4Hc-TaSe2 | HLE17 | density of states within about 0.4 eV of the Fermi level: 0.709 states/eV per atom
RuNiCu9Al in No. 156 | rev-vdW-DF2 | density of states within about 0.4 eV of the Fermi level: 0.616 states/eV per atom
TaNb2WC4 in No. 166, R-3m order with 20% unlike pairs | OFR2 | density of states within about 0.4 eV of the Fermi level: 0.384 states/eV per atom
HfScIr2 in No. 131 | HSE | density of states within about 0.4 eV of the Fermi level: 0.565 states/eV per atom
hexagonal Mn5Ge3 in P63/mcm, -2.4% biaxial strain in the (0001) plane | r²SCAN | density of states within about 0.4 eV of the Fermi level: 0.423 states/eV per atom | spin polarisation near the Fermi level: -26.89 % | largest spin moment on one atom: 3.338 μB; vs experiment: unstrained Mn5Ge3 (hexagonal D8_8 Mn5Si3-type, P63/mcm): ordered moment 2.6 μB (for Mn, magnetometry)
Sc5Co4Sb in No. 123, spins ferromagnetic | PBEsol+SOC | density of states within about 0.4 eV of the Fermi level: 0.568 states/eV per atom | largest spin moment on one atom: 0.346 μB | largest orbital moment on one atom, in size: 0.013 μB
Zn2SnPbAs2Sb2 in No. 5 | GGA-PBEsol | density of states within about 0.4 eV of the Fermi level: 0.152 states/eV per atom
Y10CdAg in No. 65 | GGA-PBEsol | density of states within about 0.4 eV of the Fermi level: 1.405 states/eV per atom | energy relative to the I4/mmm order: -0.772 meV/atom
Co2Cu3NiAl6 in No. 6, +3% uniaxial strain along [001] | WC | density of states within about 0.4 eV of the Fermi level: 0.381 states/eV per atom
MnIrO4 in No. 4, on the lattice of MnCoO4 | r2SCAN+D3(BJ) | density of states within about 0.4 eV of the Fermi level: 0.392 states/eV per atom | spin polarisation near the Fermi level: -2.20 % | largest spin moment on one atom: 2.618 μB
La9Ru2Sn3 in P-3m1 | GGA-PBEsol | density of states within about 0.4 eV of the Fermi level: 0.810 states/eV per atom
NiCo5Ge3 in No. 193 | LDA | density of states within about 0.4 eV of the Fermi level: 1.082 states/eV per atom | spin polarisation near the Fermi level: -10.06 % | largest spin moment on one atom: 0.270 μB
TiMo2Co in No. 44, spins up-up-down-down | OFR2 | density of states within about 0.4 eV of the Fermi level: 0.849 states/eV per atom | largest spin moment on one atom: 1.284 μB | energy relative to the parallel start: -0.161 meV per Co atom
YBa2Ag3O6 in No. 123, at 12 GPa | MS2 | density of states within about 0.4 eV of the Fermi level: 0.101 states/eV per atom
Ba2MnZn2As2O2 in No. 139, spins alternating (110) planes | N12 | density of states within about 0.4 eV of the Fermi level: 0.281 states/eV per atom | largest spin moment on one atom: 3.996 μB
NiPdAuZn3 in No. 139, +1.5% biaxial strain in the (110) plane, other dimensions held | GGA-PBEsol | density of states within about 0.4 eV of the Fermi level: 0.324 states/eV per atom | energy relative to the unstrained cell: 6.227 meV/atom | mean in-plane stress, positive in tension: 4.772 GPa